Calculations on a neutral O vacancy defect (site 1 of 4) in NiAsO$_2$ in P1 (supercell size: 32 atoms) with HSEsol (remark: not the ground state; doubtful) yield a calculated largest gap near E$_F$ of 1.052 eV, a calculated gap between the highest occupied and lowest unoccupied levels of 1.052 eV, a net μ$_{spin}$ per cell of 6 μ_B and a largest local magnetic moment (spin contribution) of 1.702 μ_B.
Calculations on Ag at the Cd position (site 2 of 3) in ordered Mg$_{0.5}$Cd$_{0.5}$S in P3m1 (1 in every 9 substituted) with GGA-PBEsol yield a calculated largest gap near E$_F$ of 1.530 eV and a calculated gap between the highest occupied and lowest unoccupied levels of 0.000 eV.
Calculations on a neutral Y vacancy defect (site 1 of 2) in Y$_2$Sc$_3$AlN$_6$ in C2 (supercell size: 48 atoms) with DFT-LDA yield a calculated largest gap near E$_F$ of 0.555 eV and a calculated gap between the highest occupied and lowest unoccupied levels of 0.000 eV.
With HISS, we obtain for a neutral Sc vacancy defect in Sc$_2$InAlN$_4$ in P4/mmm (supercell size: 32 atoms) (remark: doubtful: the moment doesn't fit the electron count, so bands are partly filled on this k-mesh) a calculated largest gap near E$_F$ of 0.761 eV, a calculated gap between the highest occupied and lowest unoccupied levels of 0.000 eV, a net μ$_{spin}$ per cell of 2.5 μ_B and a largest local magnetic moment (spin contribution) of 0.696 μ_B.
When undoped CaMoO4 (I41/a) is measured, the band gap is 3.87 eV (powder, optical band gap). With r²SCAN, we obtain for Ba substituting for Ca in scheelite-type CaMoO4 in I41/a (1 in 8) a calculated largest gap near E$_F$ of 3.865 eV and a calculated gap between the highest occupied and lowest unoccupied levels of 3.865 eV.
Measurements on undoped Cu2ZnGeS4 (wurtz-stannite, Pmn21) find a band gap of 2.25 eV (direct). With RS-DDH, we obtain for I at the S position (site 1 of 3) in wurtzite-stannite CZGS (1 in every 16 substituted) a calculated largest gap near E$_F$ of 0.591 eV, a calculated gap between the highest occupied and lowest unoccupied levels of 0.514 eV, a net μ$_{spin}$ per cell of 1 μ_B and a largest local magnetic moment (spin contribution) of 0.178 μ_B.
Calculations on Y substituting for Zr (site 1 of 2) in HfZr3O8 in C222 (1 in 12) with r2SCAN+D3(BJ)-ATM yield a calculated largest gap near E$_F$ of 4.509 eV and a calculated gap between the highest occupied and lowest unoccupied levels of 0.000 eV.
With HSE, we obtain for thallous carbonate in C2/m a calculated largest gap near E$_F$ of 3.808 eV and a calculated gap between the highest occupied and lowest unoccupied levels of 3.808 eV.
Calculations on lithium monophosphide in P2$_1$/c with r2SCAN+D4 yield a calculated largest gap near E$_F$ of 1.070 eV and a calculated gap between the highest occupied and lowest unoccupied levels of 1.070 eV.
With HSE06+D3(BJ), we obtain for Ge at the N position (next to 1 C) in copper(I) dicyanamide in Cmcm (1 in every 24 substituted) a calculated largest gap near E$_F$ of 1.354 eV, a calculated gap between the highest occupied and lowest unoccupied levels of 1.354 eV, a net μ$_{spin}$ per cell of 1 μ_B and a largest local magnetic moment (spin contribution) of 0.089 μ_B.
Calculations on Pb at the Tl position in Rb$_2$NaTlF$_6$ in Fm$\bar{3}$m (1 in every 4 substituted) with evGW0@r2SCAN (remark: doubtful) yield a calculated largest gap near E$_F$ of 3.576 eV.
With HSE, we obtain for Sr at the Na position (site 1 of 2) in sodium manganese orthosilicate in Pc (1 in every 8 substituted) (remark: doubtful: the moment doesn't fit the electron count, so bands are partly filled on this k-mesh) a calculated largest gap near E$_F$ of 3.099 eV, a calculated gap between the highest occupied and lowest unoccupied levels of 0.000 eV, a net μ$_{spin}$ per cell of 20.75 μ_B and a largest local magnetic moment (spin contribution) of 4.535 μ_B.
Calculations on a neutral Te vacancy defect (site 3 of 4) in ordered Mg$_{0.125}$Cd$_{0.875}$Te in Fmm2 (supercell size: 32 atoms) with HSE yield a calculated largest gap near E$_F$ of 1.793 eV and a calculated gap between the highest occupied and lowest unoccupied levels of 1.793 eV.
Calculations on Se at the Zn position in spinel zinc gallium oxide (1 in every 4 substituted) with r²SCAN yield a calculated largest gap near E$_F$ of 1.186 eV and a calculated gap between the highest occupied and lowest unoccupied levels of 1.186 eV.
With HSE, we obtain for Ir at the I position in potassium difluorodioxoiodate in Pca2$_1$ (1 in every 4 substituted) (remark: doubtful) a calculated largest gap near E$_F$ of 1.697 eV.
Calculations on a neutral O vacancy (site 1 of 3) in Ba2Ta2O7 in C2/m (33-atom cell) with HSE yield a calculated largest gap near E$_F$ of 4.017 eV and a calculated gap between the highest occupied and lowest unoccupied levels of 4.017 eV.
With B3LYP, we obtain for a neutral interstitial Li atom in aluminum orthovanadate in P2/c (supercell size: 24 atoms) (remark: doubtful) a calculated largest gap near E$_F$ of 2.083 eV and a calculated gap between the highest occupied and lowest unoccupied levels of 2.083 eV.
Calculations on P at the S position (3-fold site) in a sheet of Pd$_3$V$_2$S$_8$ (3.12% P doping) with HISS (remark: doubtful: the cells may differ in a second way, such as a distortion that only some of them made, so their differences needn't come from the stated change) yield a calculated largest gap near E$_F$ of 1.867 eV, a calculated gap between the highest occupied and lowest unoccupied levels of 1.867 eV and a net μ$_{spin}$ per cell of 1 μ_B.
With M05-2X, we obtain for a neutral Se vacancy (site 4 of 6) in Ag3In2GaSe6 in C2 (24-atom cell) a calculated largest gap near E$_F$ of 3.992 eV and a calculated gap between the highest occupied and lowest unoccupied levels of 3.992 eV.
Calculations on Sn at the As position (site 1 of 4) in InGa$_3$P$_2$As$_2$ in R3m (1 in every 12 substituted) with r2SCAN+D3(BJ) yield a calculated largest gap near E$_F$ of 0.327 eV and a calculated gap between the highest occupied and lowest unoccupied levels of 0.000 eV.
With GGA-PBEsol, we obtain for Sb at the Si position in Ag$_2$ZnSiTe$_4$ in I$\bar{4}$ (20% Sb doping) a calculated largest gap near E$_F$ of 0.375 eV and a calculated gap between the highest occupied and lowest unoccupied levels of 0.000 eV.
With sX-LDA, we obtain for a Ni substitutional in hexagonal-diamond germanium (1 in every 48 substituted) (remark: doubtful) a calculated largest gap near E$_F$ of 0.535 eV and a net μ$_{spin}$ per cell of 0.000 μ_B.
Calculations on O substituting for H (12-fold site) in Ba2H3Br in P-3m1 (3.7% O) with DD-RSH-CAM yield a calculated largest gap near E$_F$ of 3.111 eV, a net μ$_{spin}$ per cell of 1 μ_B and a largest local magnetic moment (spin contribution) of 0.091 μ_B.
Experiment gives undoped Mg2SiO4 (forsterite, Pnma) a band gap of 8.7 eV (300 K, normal-incidence specular reflectance). With AM05, we obtain for Sr at the Mg position in spinel dimagnesium silicate (1 in every 8 substituted) a calculated largest gap near E$_F$ of 3.929 eV and a calculated gap between the highest occupied and lowest unoccupied levels of 3.929 eV.
Calculations on a neutral lanthanum monovacancy in monoclinic LaAlGeO5 in C2/c, #15 (32-atom cell) with HISS yield a calculated largest gap near E$_F$ of 3.128 eV, a calculated gap between the highest occupied and lowest unoccupied levels of 3.056 eV, a net μ$_{spin}$ per cell of 3 μ_B and a largest local magnetic moment (spin contribution) of 0.781 μ_B.
Calculations on a neutral O vacancy defect in barium aluminum tantalate in Fm$\bar{3}$m (supercell size: 40 atoms) with HSE yield a calculated largest gap near E$_F$ of 3.240 eV and a calculated gap between the highest occupied and lowest unoccupied levels of 1.635 eV.
In experiments on undoped SiO2 (phase not stated), the band gap is 9.0 eV (indirect). With B3PW91, we obtain for Ir at the Si position (site 2 of 2) in coesite (silicon dioxide) (1 in every 8 substituted) a calculated largest gap near E$_F$ of 2.588 eV, a calculated gap between the highest occupied and lowest unoccupied levels of 2.588 eV, a net μ$_{spin}$ per cell of 1 μ_B and a largest local magnetic moment (spin contribution) of 0.643 μ_B.
Calculations on BaZnCr2O8 in R-3 with r2SCANh yield a calculated largest gap near E$_F$ of 3.767 eV and a calculated gap between the highest occupied and lowest unoccupied levels of 3.767 eV.
Experiment gives undoped HfS3 (ZrSe3 type, P21/m) an optical gap of 2.8 eV (optical absorption). Calculations on Ni at the S position (site 3 of 3) in hafnium trisulphide in P2$_1$/m (4.17% Ni doping) with HSE yield a calculated largest gap near E$_F$ of 1.836 eV and a calculated gap between the highest occupied and lowest unoccupied levels of 1.836 eV.
Calculations on Sb at the Se position (site 2 of 2) in Se$_2$S in P2$_1$ (1 in every 24 substituted) with PBE0 yield a calculated largest gap near E$_F$ of 1.862 eV, a calculated gap between the highest occupied and lowest unoccupied levels of 1.862 eV, a net μ$_{spin}$ per cell of 1 μ_B and a largest local magnetic moment (spin contribution) of 0.310 μ_B.
In experiments on undoped AlN (zinc blende, F-43m), the band gap is 5.34 eV (indirect). Calculations on Au at the Al position in aluminium nitride in F$\bar{4}$3m (1 in every 16 substituted) with DD-RSH-CAM yield a calculated largest gap near E$_F$ of 2.809 eV, a calculated gap between the highest occupied and lowest unoccupied levels of 0.000 eV, a net μ$_{spin}$ per cell of 2 μ_B and a largest local magnetic moment (spin contribution) of 0.430 μ_B.
Experimentally, undoped Mg2Ge (Fm-3m) has a band gap of 0.57 eV. Calculations on Nb at the Mg position in antifluorite dimagnesium germanide in Fm$\bar{3}$m (1 in every 32 substituted) with GGA-PBEsol (remark: doubtful: the moment doesn't fit the electron count, so bands are partly filled on this k-mesh) yield a calculated largest gap near E$_F$ of 0.262 eV and a calculated gap between the highest occupied and lowest unoccupied levels of 0.000 eV.